Calculated properties

* rhombohedral LaAlO3 (R-3c), -4.5% biaxial strain in the (0001) plane: PBEsol strain energy per atom 65.69 meV per atom, average of the two in-plane principal stresses (tension taken as positive) -23.44 GPa
* orthorhombic PtCuPS2 (Cmc2_1, orthorhombic): PET-OMAD-S (machine-learned potential) ΔE_f -0.5 eV per atom
* rhombohedral PdInAu2Sn2 (R3m, rhombohedral): mBEEF (remark: doubtful: it includes the strain energy of another functional's geometry) ΔE_f -0.3 eV per atom
* orthorhombic Ba2Au (Cmce, orthorhombic): TPSS electronic density of states near the Fermi level (within about 0.2 eV) 0.889 states/eV per atom
* cubic Sr3MgGe2 (Pn-3m, cubic): PET-OMAD-S (machine-learned potential) atomic volume 33 Å³ per atom
* trigonal Zn4SSeTe2 (P3m1, trigonal): MACE-MPA-0 (machine-learned potential) atomic volume 26 Å³ per atom
* MgSiPSb (Cc): r2SCAN ΔE_f -0.3 eV per atom
* In4GaP2Sb3 (R3m), +0.8% biaxial strain in the (0001) plane: PET-OMat-S (machine-learned potential) atomic volume 31 Å³ per atom
* Cu2ZnGeS3Te (Cm): SCAN orientationally averaged effective hole mass (harmonic average) 0.272 m₀
* tetragonal PdNiIn (P4/nmm, tetragonal): HSE06 atomic volume 16 Å³ per atom
* trigonal VSnS2Se2 (P-3m1, trigonal): LDA net spin moment 0.2 μ_B/atom
* rhombohedral In2S3 (R-3m, rhombohedral): r2SCAN+rVV10 lowest q = 0 optical phonon frequency ν_opt (minus sign if imaginary) -79.35 cm-1
* monoclinic SnPtO4 (P2/m, monoclinic): MACE-MPA-0 (machine-learned potential) (remark: doubtful) lowest q = 0 optical phonon frequency ν_opt (minus sign if imaginary) 47.03 cm-1
* tetragonal Mg2Cd3Te5 (I-4m2, tetragonal): HSE06 calculated lowest direct band-gap energy E_dir 2.139 eV [experiment: Cd0.6Mg0.4Te (alloy, F-43m): band gap = 2.35 eV (film, 5 K)]
* tetragonal RbMgTlF4 (I4mm, tetragonal): PBEsol atomic volume 16 Å³ per atom
* monoclinic SrCuBiTe3 (P2_1/m, monoclinic): PET-OMat-S (machine-learned potential) (remark: without LO-TO splitting) highest optical phonon frequency at Γ 158 cm-1